DFT results

When InGaPAs (P-4m2) is calculated with TASK, the calculated bandgap energy is 1.3 eV.
We ran PBEsol on tetragonal S5SeZn6 (P-4m2, no. 115) (+3% uniaxial strain along [110]) and found that its mean ε_trans is -1.099 %.
When monoclinic AlCl3 (aluminium trichloride) (C2/m, no. 12) (+0.75% biaxial strain in the (001) plane) is calculated with PBE+D3(BJ), the average volume per atom is 23 Å³/atom. In experiments on unstrained AlCl3 (C2/m), the volume is 22.09 Å³/atom (diffraction).
When HfTi3Nb2N6 (P3m1) (at 2 GPa) is calculated with PBEsol, the mean density of states in a window of roughly ±0.4 eV centred on E_F is 0.414 states/eV per atom.
When trigonal BIn3N4 (P3m1, no. 156) is calculated with PBE0@PBE, the calculated bandgap energy is 1.7 eV.
We ran PET-OMat-S (machine-learned potential) on tetragonal HfK2MoO6 (P4/mmm, no. 123) and found that its elastic stiffness constant C44 is 78.90 GPa, its Poisson's ratio (Voigt–Reuss–Hill average) is 0.224, its isotropic aggregate V_P is 7.075 km/s, its polycrystalline transverse sound velocity is 4.220 km/s and its Debye temperature from elastic constants is 585.6 K.
When trigonal Ga2LuO6Sc (P-3m1, no. 164) (on the lattice of ScLuAl2O6) is calculated with WC, the electron effective mass m* is 0.35 m_e.
When ZnCu2SnO5 (P3m1) is calculated with LDA, the calculated bandgap energy is 0.0 eV.
We ran r²SCAN on trigonal Cu3Ti2V (P3m1, no. 156) (at 4 GPa) and found that its mean density of states in a window of roughly ±0.2 eV centred on E_F is 0.898 states/eV per atom.
When hexagonal BEuNi4 (P6/mmm, no. 191) is calculated with PBE+U, the highest spin magnetic moment among all atomic sites is 6.680 μ_B.
When In2SeS (P3m1) (at 3 GPa) is calculated with PBE+D3(BJ), the calculated smallest direct gap is 0.626 eV.
We ran PBE on hexagonal Ca2CuS3 (P-6, no. 174) and found that its average volume per atom is 28 Å³/atom.
When TiCr3O6 (R3) (+1% uniaxial strain along [1-100]) is calculated with PBEsol, the net magnetization is 0.2 μB/atom.
When tetragonal Pb4Se5Sn (I4/mmm, no. 139) (+1.6% biaxial strain in the (001) plane) is calculated with PBEsol, the strain energy per atom is 6.071 meV atom⁻¹ and the mean in-plane stress σ_∥ (positive = tensile) is 2.110 GPa.
We ran PBEsol on tetragonal CoLa2O4 (I4/mmm, no. 139) (+2.4% biaxial strain in the (001) plane) and found that its lattice parameter a is 3.856 angstrom, its cell parameter along the c axis is 12.43 angstrom, its crystallographic density D_x is 7.201 g/cm^3, its mean distance to the closest neighbouring atom is 2.117 angstrom, its shortest bond length from O to its first coordination sphere is 1.928 angstrom and its d_max from O to its first coordination shell is 2.308 angstrom.
When zinc-blende iron mononitride is calculated with LDA, the average volume per atom is 9 Å³/atom. When FeN (F-43m) is measured, the volume is 9.99 Å³/atom (diffraction).
When tetragonal Cs2S (dicesium sulfide) (P4_2/mnm, no. 136) is calculated with PBE0@PBE, the calculated smallest direct gap is 2.797 eV.
We ran rev-vdW-DF2 on rhombohedral AuCl6LiTa (R3, no. 146) (-3% uniaxial strain along [1-100]) and found that its strain energy per atom is 1.713 meV atom⁻¹ and its axial stress under uniaxial loading (tensile positive) is -0.732 GPa.
When Na5Cl4Br (I4/mmm) is calculated with PBE, the electron effective mass m* is 0.38 m_e.
When WMoO6 (P4/nmm) is calculated with PBE, the formation energy from the elements is -2.1 eV per atom.
When orthorhombic AsCuK2 (Cmcm, no. 63) is calculated with PBEsol, the calculated smallest direct gap is 1.072 eV.
When Ti4Si3Ge (Fmmm) is calculated with PBE (remark: doubtful: it includes the strain energy of another functional's geometry), the formation energy from the elements is -0.5 eV per atom.
When monoclinic HfGeO4 (hafnium germanate) (C2/m, no. 12) is calculated with r²SCAN (remark: doubtful), the hole effective mass m_h* harmonically averaged over directions is 2.375 m_e.
When Fe2P-type Pt2Ge (P-62m) (+2.25% uniaxial strain along [1-100], other dimensions held) is calculated with optB86b-vdW, the calculated bandgap energy is 0.0 eV.